Calculated properties

We ran GGA-PBEsol on β-Sn (+1% uniaxial strain along [001], other dimensions held) (remark: without LO-TO splitting) and found that its highest optical phonon frequency at Γ is 131 1/cm. As measured, Sn (β-Sn, I41/amd) has a highest zone-centre phonon of 126.6 cm⁻¹ (Γ5 mode, zero-pressure value of fit to pressure data, Raman spectroscopy).
We ran HSE on ZnIn3SbTe4 in P1, triclinic (on the lattice of ZnIn3AsTe4) (remark: without LO-TO splitting) and found that its highest optical phonon frequency at Γ is 195 1/cm.
We ran r²SCAN on PtPd2Ga in P4/mmm, tetragonal (remark: without LO-TO splitting) and found that its highest optical phonon frequency at Γ is 221 1/cm.
When CaAuZn2 in R3m, rhombohedral is calculated with HSE (remark: without LO-TO splitting), the highest optical phonon frequency at Γ is 192 1/cm.
When VRuCoSi3 in R3m (at 3 GPa) is calculated with GGA-PBEsol (remark: without LO-TO splitting), the highest optical phonon frequency at Γ is 378 1/cm.
We ran r²SCAN on Mg6Tl2N in Fm-3m, cubic (remark: without LO-TO splitting) and found that its highest optical phonon frequency at Γ is 439 1/cm.
We ran GGA-PBEsol on SnGeSiN4 in Imma (remark: without LO-TO splitting) and found that its highest optical phonon frequency at Γ is 817 1/cm.
We ran GGA-PBEsol on L21 MnCo2Si (+1% biaxial strain in the (001) plane, other dimensions held) (remark: without LO-TO splitting) and found that its highest optical phonon frequency at Γ is 313 1/cm.
We ran rev-vdW-DF2 on Pt2Si in I4/mmm (+2% uniaxial strain along [001]) (remark: without LO-TO splitting) and found that its highest optical phonon frequency at Γ is 332 1/cm.
When Mn2Co3Tl in Cmmm is calculated with r²SCAN (remark: without LO-TO splitting), the highest optical phonon frequency at Γ is 269 1/cm.
We ran PET-OMAD-S (machine-learned potential) on ordered Ta0.75Nb0.25 in Fm-3m, cubic (remark: without LO-TO splitting) and found that its highest optical phonon frequency at Γ is 183 1/cm.
We ran r²SCAN on Li2InGaSe4 in I-4 (remark: without LO-TO splitting) and found that its highest optical phonon frequency at Γ is 351 1/cm.
When BN in Fmm2, orthorhombic (+3.6% shear strain between [001] and [010]) is calculated with r²SCAN+rVV10 (remark: without LO-TO splitting), the highest optical phonon frequency at Γ is 1372 1/cm. When unstrained BN (hexagonal layered (h-BN), P63/mmc) is measured, the highest zone-centre phonon is 1365 cm⁻¹ (powder, Raman spectroscopy).
When Y3Au2In in P4/mmm (+2% biaxial strain in the (100) plane, other dimensions held) is calculated with GGA-PBEsol (remark: without LO-TO splitting), the highest optical phonon frequency at Γ is 157 1/cm.
We ran PET-OMAD-S (machine-learned potential) on Y2Pt3PdGa2 in P3m1, trigonal (remark: without LO-TO splitting) and found that its highest optical phonon frequency at Γ is 187 1/cm.
When Nb3TaMo4 in P4/mmm is calculated with PET-MAD-S 1.6 (machine-learned potential) (remark: without LO-TO splitting), the highest optical phonon frequency at Γ is 228 1/cm.